Poisson's ratio: theory against experiment

### white tin (Sn)
| source | value | notes |
|---|---|---|
| r2SCAN | 0.309 | calculated |
| PBEsol | 0.366 | calculated |
| LDA | 0.316 | calculated |
| PET-OMAD-S (machine-learned potential) | 0.398 | calculated |
| MACE-MPA-0 (machine-learned potential) | 0.378 | calculated |
| experiment | 0.36 | - |
| experiment | 0.33 | 293 K, annealed |
| experiment | 0.332 | β (white) |
| experiment | 0.34 | polycrystal, rolled |

### Si2ON2 (Cmc21)
| source | value | notes |
|---|---|---|
| HSE06 | 0.215 | calculated |
| MACE-MPA-0 (machine-learned potential) | 0.206 | calculated |
| LDA | 0.205 | calculated |
| r2SCAN | 0.2 | calculated |
| PBE | 0.211 | calculated |
| experiment | 0.2 | polycrystal, 100% dense, ultrasonic pulse-echo overlap and resonance |

### Fe (Im-3m)
| source | value | notes |
|---|---|---|
| PBEsol | 0.302 | calculated |
| LDA | 0.301 | calculated |
| PBE | 0.323 | calculated |
| experiment | 0.291 | isotropic-solid value |
| experiment | 0.28 | welded |
| experiment | 0.29 | α, 298 K |

### Ti3AlC2 MAX phase
| source | value | notes |
|---|---|---|
| PBE0 | 0.172 | calculated |
| PBEsol | 0.182 | calculated |
| LDA | 0.189 | calculated |
| HSE06 | 0.173 | calculated |
| r2SCAN | 0.178 | calculated |
| experiment | 0.2 | - |